DFT results

- hexagonal TiSiC$_2$ in P$\bar{6}$m2, no. 187: r2SCAN meta-GGA density of states within about 0.2 eV of the Fermi level 0.091 states/eV per atom
- rhombohedral Ga$_5$AlP$_2$As$_4$ in R3, no. 146: PET-OMAD-S+D3(BJ) (machine-learned potential) lowest optical phonon at the zone centre (negative if imaginary) 55.12 cm⁻¹
- orthorhombic NiAuSn$_8$ in C222, no. 21, +3% biaxial strain in the (001) plane: DFT (PBEsol) (remark: doubtful) energy relative to the unstrained cell 15.15 meV/atom
- rhombohedral HfSiO$_4$ in R$\bar{3}$m, no. 166, -0.75% biaxial strain in the (0001) plane: DFT (PBE) (remark: doubtful) hole mass (harmonic mean over directions) 2.109 m_e
- CuPb4P3 in P-6m2, at 1 GPa: DFT (PBEsol) volume 24.7 Å³ per atom
- orthorhombic WGe$_2$O$_6$ in C222, no. 21: DFT (PBE) volume 20.6 Å³ per atom
- trigonal Cd$_3$S$_2$Se in P3m1, no. 156: MACE-MPA-0+D3(BJ) (machine-learned potential) lowest optical phonon at the zone centre (negative if imaginary) 25.77 cm⁻¹
- hexagonal ordered MnS$_{0.5}$Te$_{0.5}$ in P$\bar{6}$m2, no. 187, +3.6% shear strain between [11-20] and [0001]: DFT-LDA mean Fermi velocity 2.918 10⁵ m/s, largest spin moment on one atom 3.757 μB
- cubic K$_2$VSbO$_6$ in Fm$\bar{3}$m, no. 225, at 9 GPa: DFT (PBE) (remark: doubtful) mean electronic relative permittivity 6.801, long-wavelength refractive index (mean over directions) 2.608
- cubic Laves phase ScFe$_2$: r2SCAN meta-GGA net moment 1.05 μB per atom [experimental value: ScFe2 (P63/mmc): saturation moment per atom 0.7733 μB (powder, 4 K, magnetometry)]
- cubic NaLaFeTaO$_6$ in F$\bar{4}$3m, no. 216, at 9 GPa: PBEsol+U largest spin moment on one atom 4.307 μB
- rhombohedral ordered In$_{0.5}$Ga$_{0.5}$Sb$_{0.75}$P$_{0.25}$ in R3m, no. 160, +2% biaxial strain in the (0001) plane: DFT (PBE) volume 31.8 Å³ per atom
- monoclinic Cr$_2$Br$_5$ in C2/c, no. 15: r2SCAN meta-GGA largest spin moment on one atom 3.502 μB
- tetragonal LuSi$_2$TaO$_8$ in I$\bar{4}$, no. 82: LAK calculated smallest direct gap 4.074 eV
- trigonal ordered Hg$_{0.5}$Cd$_{0.5}$S$_{0.5}$Te$_{0.5}$ in P3m1, no. 156: Stillinger-Weber (force field) (remark: without LO-TO splitting) top optical phonon 347 cm⁻¹
- monoclinic ordered Cd$_{0.5}$Hg$_{0.5}$S$_{0.875}$Se$_{0.125}$ in Pm, no. 6, +1% biaxial strain in the (001) plane, other dimensions held: DFT (PBEsol) energy relative to the unstrained cell 2.004 meV/atom, mean in-plane stress, positive in tension 1.259 GPa
- orthorhombic Ta$_4$NiAl$_{11}$ in C222, no. 21, +1% biaxial strain in the (001) plane: DFT-LDA density of states within about 0.4 eV of the Fermi level 0.383 states/eV per atom, energy relative to the unstrained cell 3.325 meV/atom, mean in-plane stress, positive in tension 3.541 GPa
- CoFe in Pm-3m: DFT (PBE) (remark: doubtful: the cells may differ in a second way, such as a distortion that only some of them made, so their differences needn't come from the stated change) net moment 2.21 μB per atom [experimental value: saturation moment per atom 2.5 μB (ordered CsCl type, 298 K, atomically ordered, approximate value)]
- trigonal ReMo3S4Se4 in P3m1, trigonal, 2 GPa: DFT-LDA calculated band gap 0.00 eV
- NaH in Fm-3m: DFT (PBE) (remark: without LO-TO splitting) top optical phonon 497 cm⁻¹ [experimental value: highest zone-centre phonon 500.3 cm⁻¹ (powder, zone-centre TO phonon)]
- GaAlAsSb in R3m: HSE06+D3(BJ) calculated smallest direct gap 1.140 eV
- monoclinic InGaO$_3$ in C2/m, no. 12, +1.5% biaxial strain in the (001) plane: DFT (PBEsol) calculated smallest direct gap 1.429 eV [experimental value: unstrained InGaO3 (β-Ga2O3 type, C2/m): band gap 3.3 eV (approximate)]
- cubic SiO$_2$ in P2$_1$3, no. 198, -2.4% uniaxial strain along [110]: DFT (PBEsol) density 2.232 g/cm³, mean distance to the nearest neighbour 1.615 Å, shortest distance from O to its first shell of neighbours 1.605 Å, longest distance from O to its first shell of neighbours 1.622 Å, mean transverse strain -0.401 % [experimental value: unstrained SiO2 (phase not stated): density 2.65 g/cm³ (crystalline)]
- β-SnSe: PET-OMat-S (machine-learned potential) (remark: doubtful: it includes the strain energy of another functional's geometry) energy of formation -0.43 eV per atom [experimental value: formation enthalpy -94.5 kJ/mol (β, 298 K)]